r²SCAN run on trigonal Ta3VGe2C2 [#156] finished: ρλ along the worst axis = 17.5 ×10⁻¹⁶ Ω m²
HSE run on monoclinic Ga2Al3O8 (gallium aluminum oxide) [#12] finished: calculated energy gap for one spin direction = 5.97 eV
r²SCAN run on monoclinic NbP4O12 [#15] finished: energy above the convex hull = 40 meV per atom, cohesive energy per atom = 5.48 eV/atom, mass per unit volume = 3.03 g/cc
r²SCAN+U run on TlCuF3 [I4/mcm] finished: maximum spin moment within an atomic sphere = 0.78 Bohr magnetons, E(best non-AM order) − E(best AM order) = -6.1 meV per magnetic atom
r²SCAN run on CdAlRhS4 [P4122] finished: formation energy from the elements = -0.94 eV/atom
r²SCAN run on tetragonal V-Fe compound V2Fe3 [#139] finished: plasma frequency = 4.59 eV, root mean square (RMS) electron velocity on the Fermi surface = 4.14 ×10⁵ m/s, resistivity–mean free path product (ρλ) = 10.3 ×10⁻¹⁶ Ω m², smallest principal plasma frequency = 4.53 eV, ω_p,max = 4.62 eV, ρλ product along the best axis = 9.79 ×10⁻¹⁶ Ω m²
r²SCAN+rVV10 run on monoclinic Y6ZnTe3Se2 [#12] finished: ρλ along the worst axis = 43.8 ×10⁻¹⁶ Ω m²
r²SCAN run on Ba3Pt2In9 [Immm] finished: 450 nm reflectance = 55 %, 550 nm reflectance = 57 %, 633 nm reflectance = 58 %, 650 nm reflectance = 58 %
r²SCAN run on tetragonal Mo-Pd-Al compound MoPd12Al3 [#123] finished: mean Bader atomic volume of molybdenum = 13.2 Å3, mean Bader atomic volume of palladium = 16.5 Å3, mean Bader atomic volume of aluminum = 7.5 Å3
r²SCAN run on monoclinic Ca2MgPtO6 (calcium magnesium platinum oxide) [#14] finished: magnitude of the spin contribution to the platinum magnetic moment in the presence of SOC = 0.39 Bohr magnetons, magnitude of the spin contribution to the oxygen magnetic moment in the presence of SOC = 0.13 Bohr magnetons, total spin magnetization with SOC = 1.33 μB per formula unit
r²SCAN run on triclinic BaRuO4Cl [#2] finished: magnetisation μ_0M = 0.078 T
r²SCAN+rVV10 run on monoclinic PdPtBr5 (palladium platinum bromide) [#12] finished: atomic volume = 30.8 Å³/atom
r²SCAN run on orthorhombic Ba-Zn-In compound Ba3Zn9In2 [#71] finished: calculated electronic band gap = 0.00 eV
r²SCAN run on tetragonal Hf-Pt-Al compound Hf2Pt9Al [#123] finished: Hf 5d contribution to N(E_F) in states per eV per Hf atom = 0.062, Pt 5d contribution to N(E_F) in states per eV per Pt atom = 0.39, Al 3p contribution to N(E_F) in states per eV per Al atom = 0.061
r²SCAN run on Ni4Rh [I4/m] finished: Ni 3d orbital occupancy per atom = 8.8, mean energy of the filled nickel 3d states measured from the Fermi level = -2.31 eV, Rh 4d orbital occupancy per atom = 8.4, mean energy of the filled rhodium 4d states measured from the Fermi level = -3.18 eV
r²SCAN+rVV10 run on monoclinic BaCuScSe3 (barium copper scandium selenide) [#11] finished: electron effective mass for density of states calculations = 0.97 m0, CB effective density of states at room temperature = 2.4e+19 cm⁻³, energy difference between the first and second conduction bands = 0.40 eV, valence-band hole effective mass = 0.95 m0, valence band DOS mass = 1.5 m0, effective density of states for holes at room temperature = 4.5e+19 cm⁻³
r²SCAN run on tetragonal La2Pd4ZnP3 (lanthanum palladium zinc phosphide) [#115] finished: atomic volume = 18.1 Å³/atom
r²SCAN run on monoclinic KCoTaSe3 (potassium cobalt tantalum selenide) [#11] finished: formation energy from the elements = -0.93 eV/atom
r²SCAN run on monoclinic Ca2CuWO6 (calcium copper tungsten oxide) [#14] finished: electron band mass = 1.30 m0
r²SCAN run on monoclinic Li3NdY2Se6 (lithium neodymium yttrium selenide) [#12] finished: atomic volume = 23.8 Å³/atom
r²SCAN+rVV10 shifted to the HSE06 gap run on C2H4AgN3S2 [P21/c] finished: index of refraction at 589 nm for light polarized 34° from the c-axis = 1.95, index of refraction at 55° to the a-axis for a wavelength of 589 nm = 2.07, refractive index n along [010] at λ = 589 nm = 2.10
HSE run on triclinic Tl2Hg2NiCl8 (thallium mercury nickel chloride) [#2] finished: size of the largest magnetic moment inside any nickel atomic sphere = 1.69 Bohr magnetons
r²SCAN run on cubic Sr-Tl compound SrTl [#221] finished: atomic volume = 33.6 Å³/atom; vs experiment: volume 32.58 Å³/atom (diffraction)
r²SCAN+rVV10 run on monoclinic Cs2PaBr2Cl4 [#12] finished: electron band mass = 10.00 m0